- rubidium gold fluoride RbAuF6 (R-3): r2SCAN+rVV10 formation energy -1.74 eV/atom
- Cu(OH)F (P21): DFT-r2SCAN density 4.53 g/cm³, energy above competing phases 23 meV/atom, cohesive energy 3.77 eV/atom
- lithium platinum arsenide Li2PtAs2 (P-3m1): DFT-r2SCAN density 7.14 g/cm³, cohesive energy 3.44 eV/atom, states at Fermi level 0.19 per eV per atom
- Re3Se4Cl (P-1): DFT-HSE06 calculated band gap 1.71 eV [experiment: optical gap = 1.48 eV (photoluminescence)]